At the r2SCAN+rVV10 level, InF (I4/mmm) shows a lowest optical phonon at the zone centre (negative if imaginary) of -65.56 cm⁻¹. According to DFT-PBEsol, TaCo3S4 (P-43m) (remark: not the ground state; doubtful: the run may have ended in a false, metastable or unconverged electronic or spin state) has a lowest optical phonon at the zone centre (negative if imaginary) of 102.6 cm⁻¹. According to PET-OMat-S (machine-learned potential), YZrIr2Al (I-4m2) (under uniaxial strain of +1.2% in the [001] direction) has a lowest optical phonon at the zone centre (negative if imaginary) of 87.57 cm⁻¹. According to vdW-DF2, Sr2LaFeO6 (Fm-3m) (remark: not the ground state) has a lowest optical phonon at the zone centre (negative if imaginary) of -166.5 cm⁻¹. According to DFT-PBEsol, InAlSTe (Pm) (+0.5% biaxial strain in the (001) plane) has a lowest optical phonon at the zone centre (negative if imaginary) of 38.52 cm⁻¹, a mean electronic relative permittivity of 13.15 and a long-wavelength refractive index (mean over directions) of 3.626. According to MACE-MPA-0 (machine-learned potential), YbHgSn (P63mc) (+2% biaxial strain in (0001), no Poisson relaxation) has a lowest optical phonon at the zone centre (negative if imaginary) of 50.76 cm⁻¹. At the DFT-HSE06 level, Sc2NiIn (P4/mmm) shows a lowest optical phonon at the zone centre (negative if imaginary) of 97.74 cm⁻¹. At the DFT-HSE06 level, Ba3MgN (Pm-3m) shows a lowest optical phonon at the zone centre (negative if imaginary) of -183.9 cm⁻¹. At the DFT-r2SCAN level, InAl3Sb2P2 (P3m1) shows a lowest optical phonon at the zone centre (negative if imaginary) of 42.63 cm⁻¹. According to PET-MAD-S 1.6 (machine-learned potential), SnGe5S2Te4 (Cm) (+1% uniaxial strain along [100]) has a lowest optical phonon at the zone centre (negative if imaginary) of 41.11 cm⁻¹. At the rVV10 level, WMo3S8 (P-6m2) ([1-100], [0001] shear strain component = +3.38%) shows a lowest optical phonon at the zone centre (negative if imaginary) of 12.84 cm⁻¹. According to DFT-r2SCAN, CsAgTe (P-6m2) has a lowest optical phonon at the zone centre (negative if imaginary) of 55.90 cm⁻¹. According to SevenNet-l3i5 (machine-learned potential), LiRuF6 (R-3) has a lowest optical phonon at the zone centre (negative if imaginary) of 33.79 cm⁻¹. According to DFT-PBEsol, CsRb2KH4 (P4/mmm) (-1.5% (001) biaxial strain) has a lowest optical phonon at the zone centre (negative if imaginary) of 40.33 cm⁻¹. At the rVV10 level, SnGe3S4 (Pm) shows a lowest optical phonon at the zone centre (negative if imaginary) of 40.53 cm⁻¹. At the DFT-r2SCAN level, Sr2PdO4 (Cmmm) shows a lowest optical phonon at the zone centre (negative if imaginary) of 96.05 cm⁻¹. At the DFT-r2SCAN level, 2H-CuAlO2 (P63/mmc) shows a lowest optical phonon at the zone centre (negative if imaginary) of 77.18 cm⁻¹, a mean electronic relative permittivity of 5.251, a long-wavelength refractive index (mean over directions) of 2.292 and a birefringence (extraordinary less ordinary index) of -0.359. Experiment gives CuAlO2 (R-3m) an electronic permittivity of 5.1 (single crystal, in the basal plane, fit to refractive-index dispersion from interference fringes). According to DFT-PBEsol, Cd2SnGeAs4 (I-42m) has a lowest optical phonon at the zone centre (negative if imaginary) of 42.06 cm⁻¹, a mean lattice thermal conductivity at 300 K of 5.609 W/(m K), a lattice thermal conductivity across the c axis at 300 K of 6.137 W/(m K), a lattice thermal conductivity along the c axis at 300 K of 4.554 W/(m K) and a mean lattice thermal conductivity at 300 K with a single isotope of each element of 5.704 W/(m K). At the DFT-PBEsol level, NbMoGe2 (P3m1) shows a lowest optical phonon at the zone centre (negative if imaginary) of 83.93 cm⁻¹, a resistivity from phonons at 300 K (in the basal plane) of 39.62 μΩ cm, a resistivity from phonons at 300 K (along c) of 44.41 μΩ cm, an electron-phonon coupling constant λ of 0.558 and an electrons' mean free path at 300 K of 4.894 nm. According to DFT (LDA), SrTe (P63/mmc) (at 1.5 GPa) has a lowest optical phonon at the zone centre (negative if imaginary) of 89.00 cm⁻¹. According to DFT-r2SCAN, Ba2CdTeO6 (R-3) has a lowest optical phonon at the zone centre (negative if imaginary) of 22.09 cm⁻¹, a mean electronic relative permittivity of 4.116 and a long-wavelength refractive index (mean over directions) of 2.029. According to PET-OMAD-S (machine-learned potential), Li4ZnN2 (R-3m) has a lowest optical phonon at the zone centre (negative if imaginary) of 204.9 cm⁻¹, a mean lattice thermal conductivity at 300 K of 5.989 W/(m K), a lattice thermal conductivity across the c axis at 300 K of 5.091 W/(m K), a lattice thermal conductivity along the c axis at 300 K of 7.784 W/(m K) and a mean lattice thermal conductivity at 300 K with a single isotope of each element of 6.123 W/(m K). At the SevenNet-l3i5 (machine-learned potential) level, HfV2N (P4/nmm) shows a lowest optical phonon at the zone centre (negative if imaginary) of 82.25 cm⁻¹. According to MACE-MPA-0 (machine-learned potential), AlZrSiN (P63mc) (remark: doubtful: it relaxed to a cell whose proportions differ from the given one's by over 8%) has a lowest optical phonon at the zone centre (negative if imaginary) of -33.03 cm⁻¹. At the PET-OMAD-S (machine-learned potential) level, YCuSe2 (P3m1) shows a lowest optical phonon at the zone centre (negative if imaginary) of 86.18 cm⁻¹. At the DFT-HSE06 level, KZn4P2As (P4/mmm) shows a lowest optical phonon at the zone centre (negative if imaginary) of 52.66 cm⁻¹. According to DFT-r2SCAN, Rb3NbSeTe3 (R3m) (-2.4% (0001) biaxial strain) has a lowest optical phonon at the zone centre (negative if imaginary) of 39.18 cm⁻¹, a mean electronic relative permittivity of 4.624 and a long-wavelength refractive index (mean over directions) of 2.150. According to DFT-HSE06, Sr2AsI (R-3m) (under uniaxial strain of -1.5% in the [1-100] direction) has a lowest optical phonon at the zone centre (negative if imaginary) of 52.02 cm⁻¹. According to DFT-HSE06, NbSn2 (I4/mcm) has a lowest optical phonon at the zone centre (negative if imaginary) of 82.56 cm⁻¹. At the optB88-vdW level, GaAuBi2 (R3m) shows a lowest optical phonon at the zone centre (negative if imaginary) of 38.92 cm⁻¹. According to DFT-r2SCAN, Ba2IrZnO6 (Fm-3m) (+2% (001) biaxial strain) (remark: not the ground state) has a lowest optical phonon at the zone centre (negative if imaginary) of 95.87 cm⁻¹. At the DFT-r2SCAN level, B19 TiPt (Pmma) (+4.5% uniaxial strain along [001]) shows a lowest optical phonon at the zone centre (negative if imaginary) of 63.34 cm⁻¹.